Calculated properties

FeGaAl (I4mm), at 8 GPa
functional: PBE0
average volume per atom: 12 Å^3/atom

CoPt12Rh3 (P4/mmm)
functional: vdW-DF
magnetization M: 0.2 Bohr magnetons per atom

monoclinic Hg2 Mg1 S1 Te2 (Cm), pressurized to 0.5 GPa
functional: r2SCAN
calculated E_g (direct): 0.477 eV

AuCl3 (P21/c), at 1 GPa
functional: HSE06+D3
average volume per atom: 26 Å^3/atom
expt.: AuCl3 (P21/c) at ambient pressure: volume = 26.81 Å³/atom (diffraction)

NbMoSi (Pnma)
functional: PET-OMat-S (machine-learned potential)
softest optical mode frequency at q = 0 (negative if unstable): 116.9 cm⁻¹

rhombohedral C1 Mo1 N1 Zr1 (R3m)
functional: LDA
electronic DOS in a window of about ±0.2 eV centered on the Fermi energy: 0.381 states/eV per atom
Fermi velocity averaged over the Fermi surface: 4.906 10⁵ m/s

TaCuGa2 (P4/mmm)
functional: TM
formation energy: -0.3 eV per atom

hexagonal C1 Hf1 In2 (P6_3/mmc)
functional: PET-OMAD-S (machine-learned potential)
remark: doubtful: it relaxed to a cell whose proportions differ from the given one's by over 8%
formation energy: 0.7 eV per atom

CdHgSTe (P3m1)
functional: PBEsol
softest optical mode frequency at q = 0 (negative if unstable): 23.76 cm⁻¹

monoclinic Ir1 O6 Sr2 Zr1 (C2/m), pressurized to 2 GPa
functional: HSE06
magnetization M: 0.1 Bohr magnetons per atom

Al2Zr2TeSe (P4mm), +1% biaxial strain in the (110) plane
functional: PBEsol
average volume per atom: 21 Å^3/atom

Heusler FeCo2Ga, pressurized to 4.5 GPa
functional: r2SCAN
magnetization M: 1.3 Bohr magnetons per atom
expt.: FeCo2Ga (Fm-3m) at ambient pressure: saturation moment per atom = 1.292 μB